DFT results

compound; space group; case; lab value; method; remark; result
W15Co; Pm-3m; -; -; DFT-PBEsol; -; "electron spin polarization in an energy window around EF -6.09 %; largest atomic spin magnetic moment 1.300 Bohr magnetons"
TiVO4; Pc; +3.38% shear strain between [001] and [010]; -; DFT-PBEsol; -; magnetic moment 0.17 μB/atom
bismuth selenide; -; isolated sheet, +2% biaxial strain in its plane; -; DFT-PBE; -; "total energy per atom referenced to zero strain 5.406 meV atom⁻¹; mean in-plane 2D stress (positive = tensile) 1.517 N/m"
calcium titanate; P4mm; -; CaTiO3 (perovskite, Pnma): formation enthalpy = -1661 kJ/mol (298.15 K); DFT-PBE; doubtful: it includes the strain energy of another functional's geometry; heat of formation -3.10 eV per atom
La2NiSiO6; P4/mmm; -; -; DFT-r2SCAN; "not the ground state; doubtful"; heat of formation -2.94 eV per atom
TiVCN; P3m1; on the lattice of TiNbCN; -; DFT-PBE; -; "mean density of states in a window of roughly ±0.2 eV centred on EF 0.713 states/eV per atom; ⟨vF⟩ 2.152 10⁵ m/s; electron spin polarization in an energy window around EF 17.21 %; largest atomic spin magnetic moment 0.597 Bohr magnetons"
AgInSn; Cm; +2% biaxial strain in the (010) plane; -; DFT-PBE; -; "lattice constant a 11.34 angstrom; lattice constant b 4.138 angstrom; length of lattice vector c 3.191 angstrom; mass per unit volume 7.835 g cm⁻³; nearest-neighbor distance averaged over all atoms 3.085 angstrom; shortest bond length from Ag to its first coordination sphere 3.080 angstrom"
Al2Co; P-3m1; -; -; RPBE; -; c44 25.40 GPa
Mg5In; P-62m; +1.5% uniaxial strain along [0001]; -; DFT-PBE; -; average strain perpendicular to the loading direction -0.473 %
Co2CrGa Heusler alloy; -; -; -; PET-OMat-S (machine-learned potential); -; bulk modulus B 201 GPa
C14 HfAl2; -; +3% biaxial strain in the (0001) plane, other dimensions held; -; DFT-PBEsol; -; "total energy per atom referenced to zero strain 27.42 meV atom⁻¹; ⟨σ∥⟩ (tension positive) 8.138 GPa"
cubic lanthanum aluminate; Pm-3m; -1% biaxial strain in the (001) plane; -; PET-MAD-S 1.6 (machine-learned potential); without LO-TO splitting; ω_max(Γ) 690 1/cm
PtNiO4; C2/m; -1% biaxial strain in the (100) plane; -; rev-vdW-DF2; -; "total energy per atom referenced to zero strain 2.750 meV atom⁻¹; ⟨σ∥⟩ (tension positive) -4.108 GPa"
Ir4In5Ga3; P-43m; -; -; DFT-r2SCAN; -; "mass per unit volume 10.85 g cm⁻³; nearest-neighbor distance averaged over all atoms 2.660 angstrom; lattice constant a 6.193 angstrom; average of the 8 shortest interatomic distances from the Ir site 2.682 angstrom"
Sb2AlP2As; P3m1; on the lattice of In2AlP2As; -; LAK; -; theoretical bandgap 0.00 eV
potassium niobate; Pm-3m; -; KNbO3 (P4mm): volume = 12.98 Å³/atom (diffraction); revPBE; -; volume 13.3 Å³/atom